CoFeTiO5 (#8)
functional: PET-OMat-S (machine-learned potential)
B0: 164 GPa

ZrPtS2Se2, sheet, +3% uniaxial strain along a shortest lattice vector
functional: HSE06@PBE
remark: doubtful
electron affinity χ: 5.1 eV

NbPtAl2 (#119)
functional: r2SCAN
cell volume per atom: 16 Å³/atom

ZnCd3Te4 (#215)
functional: PBE+D3(BJ)
lowest optical phonon frequency at Γ (imaginary shown as negative): 29.58 cm⁻¹

Pb2TiSnO6 (#123), at 10 GPa
functional: PBEsol
unit-cell edge length a: 3.941 Å
lattice constant c: 7.839 Å
ρ_calc: 9.232 g cm⁻³
nearest-neighbor distance averaged over all atoms: 2.098 Å
shortest Pb–neighbor distance in the first coordination shell: 2.729 Å
largest Pb–ligand distance in the first coordination shell: 2.831 Å

SnGeS3Se (P1)
functional: SevenNet-l3i5 (machine-learned potential)
B0: 13 GPa

Ge3Si3N8 (#44), +1% biaxial strain in the (001) plane
functional: PET-OMAD-S (machine-learned potential)
cell volume per atom: 9 Å³/atom

CdZn5S6 (#8), +0.8% biaxial strain in the (100) plane
functional: PET-OMat-S (machine-learned potential)
strain-induced change in total energy: 0.972 meV per atom
mean in-plane stress σ∥ (positive = tensile): 0.912 GPa

Mn2Ni4InGa (#166)
functional: PET-OMat-S (machine-learned potential)
formation energy: -0.2 eV atom⁻¹

Li2GeO3 (Cmc21)
functional: HSE06@PBE
calculated VBM–CBM gap: 5.6 eV
expt.: optical gap 6.0 eV

brownmillerite Sr2In2O5 (Ima2), +0.8% uniaxial strain along [100]
functional: PBEsol
remark: doubtful
hole effective mass (harmonic mean over directions): 0.741 m_e

PdFe5 (#187), on the lattice of PdNi5
functional: revPBE
magnetic moment per atom: 2.3 μB per atom

cubic InN
functional: rev-vdW-DF2
calculated VBM–CBM gap: 0.0 eV
expt.: band gap 0.61 eV (zincblende, direct)

CaTiO3 (#99)
functional: PBE+SOC
remark: doubtful
hole effective mass (harmonic mean over directions): 1.508 m_e

Ge3Si (#186), -0.8% biaxial strain in the (0001) plane
functional: PBEsol
strain-induced change in total energy: 1.717 meV per atom
mean in-plane stress σ∥ (positive = tensile): -1.541 GPa

Fe2CoNi2 (#166), -0.75% biaxial strain in the (0001) plane
functional: MEAM (force field)
cell volume per atom: 11 Å³/atom